Computed values

formula & space group & case & experiment & theory & result \\
\hline
BaSc2Y & P4/mmm & - & - & r2SCAN & formation energy 0.27 eV/atom \\
Li2MgN2Zn & R3m & - & - & r2SCAN & volume 9.9 Å³/atom \\
AuCu2Rh & P4/mmm & - & - & OFR2 & volume 13.4 Å³/atom \\
Ge2LaPt2Sc & P-3m1 & - & - & r2SCAN & resistivity times mean free path, ρλ (along c) 19.64 10⁻¹⁶ Ω m² \\
HfMoRhZr & P4mm & at a pressure of 3 GPa & - & LDA & density of states within about 0.2 eV of the Fermi level 0.812 states/eV per atom; mean Fermi velocity 3.422 10⁵ m/s \\
Co2Fe3 & C2/m & +2.4% biaxial strain in the (001) plane, other dimensions held & - & LDA & net magnetic moment 2.35 μB/atom \\
CsLiSe2Zn & I-4m2 & - & - & MACE-MPA-0+D3(BJ) (machine-learned potential) & elastic constant C44 19.59 GPa; Poisson's ratio (Hill average) 0.228; longitudinal speed of sound in a polycrystal 3.351 km/s; transverse speed of sound in a polycrystal 1.990 km/s; elastic Debye temperature 223.0 K \\
SrY3Zn2 & P4/mmm & with the lattice vectors of SrCa3Zn2 & - & LDA (VWN) & density of states within about 0.2 eV of the Fermi level 1.536 states/eV per atom \\
BaCoO8Si2Sr2 & P-3m1 & - & - & PBEsol+U & hole mass (harmonic mean over directions) 3.185 m_e; largest spin moment on one atom 2.736 μB \\
At2Br & C2 & - & - & HSE06+D3(BJ) & calculated band gap 1.39 eV \\
BaBi2OSr3 & Immm & - & - & r2SCAN+rVV10 & mean electron effective mass 0.24 m_e \\
3R-niobium diselenide & - & biaxial ε∥ = +1%, (0001) plane & unstrained NbSe2 (P63/mmc): band gap 0 eV (a metal, no gap) & HSE12s & calculated band gap 0.00 eV \\
BRu6Ti2 & Fm-3m & - & - & HSE12 & volume 13.1 Å³/atom \\
Fe2I6Sn & C2/m & - & - & r2SCAN & largest spin moment on one atom 3.566 μB \\
Pd7Ti & Fm-3m & - & - & PET-OMat-S (machine-learned potential) & formation energy -0.34 eV/atom \\
ordered GaSe0.5S0.5 & P3m1 & +0.5% uniaxial deformation along [1-100] & - & rVV10 & volume 24.0 Å³/atom \\
GaAl3N4 & P3m1 & at 10 GPa & - & PET-OMat-S (machine-learned potential) & volume 10.4 Å³/atom \\
insoluble anhydrite (calcium sulfate) & - & +1.6% uniaxial deformation along [100] & unstrained CaSO4 (Cmcm): refractive index 1.576 (at 589 nm) & HSE06+BSE & binding energy of the lowest direct exciton 1.544 eV; energy of the lowest bright exciton 7.257 eV; refractive index at 589 nm with excitons 1.705 \\
NbZn2 & I4/mmm & - & - & r2SCAN & lowest optical phonon at the zone centre (negative if imaginary) 155.9 cm⁻¹ \\
TaNiCo4 & F-43m & - & - & PBEsol & formation energy -0.11 eV/atom \\
LaPt2ScZn & I-4m2 & biaxial ε∥ = +1.5%, (001) plane & - & HSEsol & calculated band gap 0.00 eV \\
RhCu5 & R32 & - & - & PBEsol & lowest optical phonon at the zone centre (negative if imaginary) 106.3 cm⁻¹; resistivity from phonons at 300 K (in the basal plane) 5.931 μΩ cm; resistivity from phonons at 300 K (along c) 8.507 μΩ cm; electron-phonon coupling constant λ 0.131; electrons' mean free path at 300 K 17.04 nm \\
GaHfNi & I4mm & - & - & HSE06 & elastic constant C13 114.4 GPa; elastic constant C33 218.9 GPa; elastic constant C44 59.43 GPa; Poisson's ratio (Hill average) 0.320; longitudinal speed of sound in a polycrystal 4.485 km/s; transverse speed of sound in a polycrystal 2.309 km/s \\
BiI6InRb2 & R3 & - & - & HSE06 & calculated smallest direct gap 1.643 eV; hole mass (harmonic mean over directions) 0.191 m_e; shear modulus (Hill average) 4.05 GPa; Young's modulus (Hill average) 10.81 GPa; elastic constant C11 17.59 GPa; elastic constant C12 9.83 GPa \\